First-principles data

When Ni₃Sn₄ (C2/m) is calculated with SevenNet-l3i5 (machine-learned potential), the volume is 18.2 Å^3/atom. Experiment gives it a volume of 17.86 Å³/atom (diffraction).
When the (100) surface of Al2O3 (Pbcn) (7.1 Å film) is calculated with DFT-r2SCAN, the EA is 1.73 eV. Experimentally, Al2O3 (phase not stated) has an electron affinity of 1 eV.
When tin dioxide (SnO₂) (P6₃mc) is calculated with HSE06@PBE, the computed VBM–CBM gap is 3.37 eV. Measurements on SnO2 (P42/mnm) find a band gap of 3.47 eV (298 K).
We ran DFT-r2SCAN on MnP-type nickel monosilicide (Pnma) and found that its electronic density of states near the Fermi level (within about 0.2 eV) is 0.258 states/eV per atom.
When the (010) surface of HfWCo₂Si₂ (Pmc2₁) (21.2 Å film) is calculated with DFT-PBE, the workfunction is 3.85 eV.
We ran PET-OMAD-S (machine-learned potential) on Ba₃Sr (Fm3̄m) and found that its formation energy per atom is 0.00 eV per atom.
We ran RPBE on the (11-20) surface of WC-type NbN (P-6m2) (5.9 Å film) and found that its electronic density of states near the Fermi level (within about 0.2 eV) is 0.612 states/eV per atom.
When the (100) surface of PdNiGe (P4/nmm) (3.6 Å film) is calculated with DFT-r2SCAN (remark: doubtful), the electronic density of states near the Fermi level (within about 0.2 eV) is 0.362 states/eV per atom.
We ran LAK on the (010) surface of TlTaS₃ (Pnma) (3.5 Å film) and found that its EA is 5.04 eV.
We ran DFT-PBEsol on BaH₂GeO₄ (I4̄2d) and found that its electron effective mass m* is 0.42 mₑ.
We ran HSE06@PBE on ZnTe (P6422) and found that its computed minimum direct energy gap is 1.280 eV. Experiment gives ZnTe (F-43m) a band gap of 2.2 eV (approximate).
We ran RPBE on a cobalt substitutional on iron (Co(Fe)) in CrFeB₄ (P6̄m2) (1 in 4) (remark: doubtful: it includes the strain energy of another functional's geometry) and found that its substitution energy is 0.21 eV.